Simulation summary

In the lab, Tm (P63/mmc) shows a saturation moment per atom of 7.14 μB (extrapolated to 0 K). hcp thulium (P6₃/mmc) was studied in PBE+D3 (remark: 4f moments left out), where its magnetization M equals 0.0 μB per atom. ScSI (Pmmn) was studied in vdW-DF3-opt2, where its heat of formation equals -1.7 eV per atom. Within revTPSS, TaMn2 (P63/mmc) (remark: in its own antiferromagnetic order) is found to have a magnetization M of 0.0 μB per atom. As measured, VSi2 (P6422) has a volume of 12.82 Å³/atom (diffraction). Within PBEsol, C40 VSi2 (P6422) is found to have a mean atomic volume of 12 Å³/atom. Within optB86b-vdW, ZnCr2O4 (Fd-3m) is found to have a C33 of 256 GPa, a C44 of 70.9 GPa and a C66 of 70.9 GPa. monoclinic RbInS₂ (C2/c) (on the r2SCAN+rVV10 structure) was studied in mBJ, where its theoretical minimum direct band gap equals 3.51 eV. ferberite (ferrous tungstate) was studied in PBE0, where its theoretical minimum direct band gap equals 3.22 eV. Experimentally, YbFeO3 (Pnma) has a volume of 11.01 Å³/atom (diffraction). orthoferrite YbFO (Pnma) was studied in r2SCAN+rVV10, where its mean atomic volume equals 11 Å³/atom. Measurements on PbBr2 (Pnma) find a formation enthalpy of -66 kcal/mol (298 K). cotunnite-type plumbous bromide (Pnma) was studied in LDA, where its heat of formation equals -0.9 eV per atom. As measured, DyVO4 (I41/amd) has a bulk modulus of 140 GPa (from the elastic constants). zircon-type dysprosium orthovanadate was studied in HSE06, where its bulk modulus B0 equals 140 GPa. When BaIrO3 (3C) is measured, the Debye temperature is 335 K (calorimetric, low-temperature specific heat). cubic BaIrO₃ (barium iridium trioxide) (Pm3̄m) was studied in revPBE+D3, where its longitudinal velocity of sound equals 5.17 km s⁻¹, its shear sound velocity equals 2.65 km s⁻¹ and its θ_Debye equals 374 K. As measured, Al (Fm-3m) has a C44 of 28 GPa (fcc, single crystal, 300 K, literature measurements). cubic Al (aluminium) (Fm3̄m) was studied in LDA, where its C33 equals 124 GPa, its C44 equals 36.6 GPa and its C66 equals 36.6 GPa. When CoBr2 (P-3m1) is measured, the band gap is 3.0 eV (film, 1 layer, scanning tunnelling spectroscopy). Within revPBE+D3, CdI2-type cobaltous bromide (remark: D3 may have made this false) is found to have a theoretical minimum direct band gap of 0.45 eV. Within LDA, α-sodium aluminum hexafluoride is found to have a theoretical minimum direct band gap of 7.16 eV. As measured, CdSe (P63mc) has a volume of 28.05 Å³/atom (diffraction). Within B3LYP, zinc-blende cadmium(II) selenide (F4̄3m) is found to have a mean atomic volume of 30 Å³/atom. Experiment gives Co2FeGe (Fm-3m) a formation enthalpy of -46 kJ/mol (give or take 0.022, at 298 K, by direct synthesis calorimetry). L21 Co₂FeGe was studied in MS2, where its heat of formation equals -0.3 eV per atom.